Formula & Symmetry & System & Method & Result & expt. \\
\hline
CaGe2O5 & P-1 & interstitial H & derived from HSE06, and from the study of a defect (r²SCAN, against HSE06's band edges) & defect formation energy of hydrogen in the +1 charge state at the hydrogen donor transition level 2.07 eV & - \\
alpha-Al$_2$O$_3$ & R$\bar{3}$c & - & HSE06 & atomic volume 8.5 Å^3/atom & volume = 8.50 Å³/atom (diffraction) \\
Ti$_4$Os$_5$Ge & P4/m & (110) facet & r²SCAN & surface energy σ 3.00 J/m^2 & - \\
La2Co5Ga2 & R-3m & - & r²SCAN & maximum local moment m$_{max}$ 1.82 μB; J$_s$ 0.19 T; spin polarization ratio at the Fermi energy (absolute value) 44 % & - \\